Calculated properties

With r2SCAN, we obtain for CuPN2 (I-42d, #122) (+1.2% biaxial strain in the (001) plane) a calculated minimum direct band gap of 2.410 eV.
As measured, Hf3N4 (cubic Th3P4 type, I-43d) has a band gap of 1.8 eV (nearly direct; spectroscopy combined with theory, soft X-ray spectroscopy). With HSE06, we obtain for Hf3N4 (Pnma, #62) a calculated minimum direct band gap of 1.935 eV.
Calculations on Rb2TeCl4I2 (I4/m, #87) (on the lattice of Cs2TeCl4I2) with HSE06 yield a calculated minimum direct band gap of 2.906 eV.
With PBEsol, we obtain for C2H8Cl2N4S2Zn (P-1, #2) a calculated minimum direct band gap of 3.794 eV.
With DD-RSH-CAM, we obtain for CuAg2FrS2 (C2/m, #12) a calculated minimum direct band gap of 4.042 eV.
Measurements on ZrSe2 (P-3m1) find a smallest direct gap of 1.61 eV. With HSE06+D3(BJ), we obtain for ZrSe2 (R3m) a calculated minimum direct band gap of 1.485 eV.
With HSE06, we obtain for Zn4CsP3 (R-3m, #166) a calculated minimum direct band gap of 1.286 eV.
With HSE06, we obtain for ordered Sr0.5Ca0.5Pb2O5 (P1, #1) a calculated minimum direct band gap of 1.708 eV.
Calculations on Ga4B3P7 (R3) with HSE06 yield a calculated minimum direct band gap of 2.838 eV.
With HSE06, we obtain for ordered Mg0.5Cd0.5Se (I-42d, #122) (on the lattice of MgHgSe2) a calculated minimum direct band gap of 2.488 eV.
Calculations on Ga2ScBN4 (R3m, #160) (on the lattice of ScAl2BN4) with HSE06 yield a calculated minimum direct band gap of 3.756 eV and a mh* (harmonic average over directions) of 0.653 m_0.
Calculations on ScLuY2S6 (C2/m, #12) with HSE06 yield a calculated minimum direct band gap of 1.864 eV.